Simulation summary

Compound  Symmetry  Method  Average volume per atom [Å³/atom]  measured
orthorhombic Al1 Ba1 Sc1 Sr1 Te5  Cmc2$_1$  r2SCAN meta-GGA  33.8  -
monoclinic Ca2 F7 Lu1  C2/c  r2SCAN meta-GGA  12.4  -
hexagonal Be1 Li1 Mo1 O3  P6$_3$mc  r2SCAN+U  8.6  -
orthorhombic Ca1 H2 O4 Sn1  Fdd2  r2SCAN+rVV10  10.2  -
cubic C1 Co3 Sc1  Pm-3m  r2SCAN meta-GGA  11.3  -
rhombohedral Ni3 Pb2 S2  R-3m  DFT (PBE)  18.4  volume = 17.51 Å³/atom (diffraction)
cubic Ag6 O8 Sr1  Fm-3m  r2SCANh  16.6  -
tetragonal Ba1 O6 Pa1 U1  P4$_2$/mmc  r2SCAN+U  18.0  -
monoclinic F7 Sn1 Y1  P2$_1$  r2SCAN+rVV10  14.4  volume = 14.43 Å³/atom (293 K, diffraction)
BaThO3  Pnma  r2SCAN meta-GGA  18.3  BaThO3 (Pm-3m): volume = 17.98 Å³/atom (diffraction)
rhombohedral K3 La3 S4 Te2  R-3m  r2SCAN meta-GGA  32.3  -
monoclinic Na5 O10 Ru3  C2/m  r2SCAN meta-GGA  12.7  -
monoclinic Br1 Ca1 Cl1  P2/m  DFT (PBE)  35.2  -
orthorhombic B1 Ni3  Pnma  r2SCAN meta-GGA  9.2  volume = 9.48 Å³/atom (293 K, diffraction)
cubic O5 V2  I2$_1$3  r2SCAN+U  29.2  O5 V2 (Pmmn): volume = 12.65 Å³/atom (diffraction)
Ba2MgCl6  I4/mmm  r2SCAN+rVV10  25.9  -